Simulation summary

Formula & Symmetry & System & Functional & Remark & Result & measured \\
\hline
Mg2GaSn & I4/mmm & on the lattice of Mg2AlSn & HISS+SOC & - & calculated band gap 0.00 eV & - \\
Ba1 Ni4 Si4 Sr3 & #107 & +2.25% biaxial strain in the (100) plane, other dimensions held & PET-OMAD-S (machine-learned potential) & - & lowest zone-center optical phonon frequency (negative if imaginary) 38.82 1/cm & - \\
SrCuPtGe2 & I-4m2 & - & r2SCAN & - & electronic DOS in a window of about ±0.2 eV centered on the Fermi energy 0.454 states/eV per atom; direction-averaged Drude plasma frequency 5.460 eV; ħω_p,ab 5.330 eV; intraband plasma frequency ω$_p$ (E ∥ c) 5.711 eV; directionally averaged resistivity–mean free path product 12.15 10⁻¹⁶ Ω m²; (ρλ)_ab 11.71 10⁻¹⁶ Ω m² & - \\
Pt6 Si4 Ti1 & #187 & - & PET-OMat-S (machine-learned potential) & without LO-TO splitting & top zone-centre optical mode 454 1/cm & - \\
BaAl2Zn2 & I4/mmm & - & HSE06 & - & electronic DOS in a window of about ±0.2 eV centered on the Fermi energy 0.353 states/eV per atom; G$_{Hill}$ 33.00 GPa; Hill-averaged Young's modulus 80.99 GPa; C$_{11}$ 99.00 GPa; C$_{12}$ 9.22 GPa; C$_{13}$ 38.39 GPa & - \\
O6 Se1 Te1 & #155 & 2 + 2 superlattice & PBEsol & - & electron effective mass 0.45 m₀ & - \\
Al2 Cu1 Pt3 Y2 & #156 & - & r2SCAN & - & electronic DOS in a window of about ±0.2 eV centered on the Fermi energy 0.505 states/eV per atom & - \\
Al1 Ca3 N3 & #123 & - & HSEsol & - & bulk modulus K 84 GPa & - \\
As7 Ge4 N1 & #146 & on the lattice of Si4As7N & r2SCAN & - & mean nearest-neighbor separation 2.223 angstrom; mean distance between the Ge site and its first-shell neighbors 2.348 angstrom & - \\
Pd1 V4 Zn1 & #123 & - & HSE06 & - & lowest zone-center optical phonon frequency (negative if imaginary) 59.73 1/cm & - \\
C6N4 & P21/c & at 1.5 GPa & r2SCAN+D3(BJ) & - & calculated band gap 2.09 eV & - \\
WC-type molybdenum phosphide & - & +1% biaxial strain in the (11-20) plane & BLYP & - & calculated band gap 0.00 eV & unstrained MoP (P-6m2): band gap = 0 eV (a metal, no gap) \\
Ag1 As1 Sc2 Se2 & #119 & +3% uniaxial strain along [100], other dimensions held & optB88-vdW & - & calculated smallest valence-to-conduction band gap at the same k-point 1.522 eV & - \\
zinc metagermanate & #38 & +1.6% uniaxial strain along [010] & r2SCAN & - & maximum first-shell bond length around germanium 1.808 angstrom; avg. transverse strain ε$_T$ -0.578 % & - \\
Hg1 Mg2 Se3 Te1 Zn1 & #25 & - & LDA & doubtful & ε$_s$ 11.0 & - \\
Nb1 O6 Sn1 Ta1 & #8 & +1% biaxial strain in the (001) plane, other dimensions held & HSE06 & doubtful: a control may not isolate what it is meant to, or may not be quite as described & lowest zone-center optical phonon frequency (negative if imaginary) -69.22 1/cm & - \\